DFT results

formula & space group & case & functional & remark & calculated smallest valence-to-conduction band gap at the same k-point [eV] & observed \\
\hline
stishovite (silica) & P4$_2$/mnm & (100) slab, 8.5 Å film & GLLB-SC & - & 8.172 & bulk SiO2 (P42/mnm): optical gap = 8.75 eV (single crystal, 290 K, optical absorption threshold) \\
GeSi3 & Pmc21 & (010) surface, 13.4 Å film, hydrogen-capped & DFT (PBEsol) & - & 0.578 & - \\
HfZrS2Se2 & P2/m & sheet, 1 layer & PBE0@PBE & - & 2.196 & - \\
SnSi$_3$ & Fmm2 & (010) slab, 14.5 Å film, hydrogen-capped & rSCAN & - & 0.839 & - \\
HfThSi2O8 & I-4m2 & (100) surface, 10.3 Å film & r2SCAN+rVV10 & - & 4.869 & - \\
ZrSiC$_2$ & R3m & - & DFT (PBE) & - & 1.004 & - \\
CaBa$_2$B$_2$O$_6$ & C2/m & - & DFT (PBEsol) & - & 4.175 & - \\
BiSb$_3$Se$_3$Te$_3$ & Cm & 2D slab, 1 layer & RPBE+D3 & - & 0.984 & - \\
zinc-blende SiGe & - & (110) slab, 7.9 Å film, hydrogen-capped & HSE06 hybrid DFT & - & 1.900 & - \\
ZnMgO$_2$ & Pmc2$_1$ & - & DFT (PBEsol) & - & 2.022 & ZnMgO2 (alloy, P63mc): band gap = 4.5 eV (film) \\
GaAlSe3 & Cm & - & HSE06@PBE & - & 1.656 & - \\
HfSSe & P$\bar{3}$m1 & 2D slab, 1 layer & DFT (PBE) & - & 1.639 & - \\
ZrHfS$_4$ & P2/m & - & HSEsol & - & 1.592 & - \\
Ge$_2$TeSe & R3m & - & HSE06 hybrid DFT & - & 0.673 & - \\
cubic gallium phosphide & - & (110) slab, 15.6 Å film & PBE0@PBE & - & 3.133 & bulk GaP (F-43m): smallest direct gap = 2.78 eV (298 K, at zone centre) \\
GaAl$_2$PAs$_2$ & Imm2 & (100) slab, 9.9 Å film & HSE06@PBE & - & 1.932 & - \\
Ge$_2$SSe & Pmc2$_1$ & - & DFT-LDA & - & 1.015 & Ge2SSe (alloy, Pnma): smallest direct gap = 1.38 eV (polarised absorption and photoreflectance) \\
wolframite-type indium tantalate & - & (001) slab, 10.3 Å film & HSE06@PBE & - & 4.466 & - \\
Zn$_3$MgS$_4$ & P3m1 & (11$\bar{2}$0) slab, 3.8 Å film & DFT (PBEsol) & - & 3.205 & Zn0.75Mg0.25S (alloy, P63mc): band gap = 3.95 eV (film, 300 K, optical transmission) \\
NbFeSb & F-43m & (110) surface, 4.2 Å film & DFT (PBE) & doubtful: the gap is so narrow that the bands may be crossed or inverted & 0.178 & - \\
GaInS$_2$ & P$\bar{3}$m1 & 2D slab, 1 layer & PBE+D3(BJ) & - & 2.108 & - \\
zinc-blende HgSe & F-43m & (110) surface, 11.1 Å film & HSE06 hybrid DFT & - & 0.950 & bulk HgSe (F-43m): band gap = 0.0 eV (zero-gap material) \\
2H-tungsten disulfide & - & 2D slab, 2 layers & DFT-LDA & - & 1.983 & bulk WS2 (P63/mmc): smallest direct gap = 2.0 eV (300 K, A exciton transition energy, exciton binding not added) \\
monoclinic hafnium oxide & - & (010) slab, 7.7 Å film & DFT (PBEsol) & - & 1.859 & bulk HfO2 (monoclinic, P21/c): smallest direct gap = 5.61 eV (powder, 300 K, diffuse reflectance) \\
PbBr2 & Cmce & sheet, 3 layers & HSE06@PBE & - & 3.520 & bulk PbBr2 (Pnma): band gap = 4.1 eV (8 K, two-photon excitation spectroscopy) \\
AlInSb$_2$ & R3m & (11$\bar{2}$0) slab, 4.5 Å film & HSE06@PBE & - & 1.937 & - \\
GaInSe$_2$ & P$\bar{3}$m1 & - & HSE06@PBE & - & 1.078 & - \\
delta-gallium selenide & - & 2D slab, 2 layers & PBE0@PBE & - & 3.063 & GaSe (P63mc): band gap = 3.0 eV (film, 2 layers, 77 K, scanning tunnelling spectroscopy) \\
9R-zinc sulfide & - & (11$\bar{2}$0) slab, 5.7 Å film & HSE06 hybrid DFT & - & 3.945 & bulk ZnS (β, F-43m): band gap = 3.6 eV (0 K) \\
AlInCu$_2$O$_4$ & P$\bar{3}$m1 & (11$\bar{2}$0) slab, 7.7 Å film & PBE+D3 & - & 0.222 & - \\
wurtzite indium nitride & P6$_3$mc & (11$\bar{2}$0) slab, 7.2 Å film & B3LYP & - & 1.636 & bulk InN (P63mc): band gap = 0.7 eV (approximate) \\
Zn$_3$CdMgS$_5$ & R3m & (11$\bar{2}$0) slab, 7.7 Å film & DFT-LDA & - & 2.407 & - \\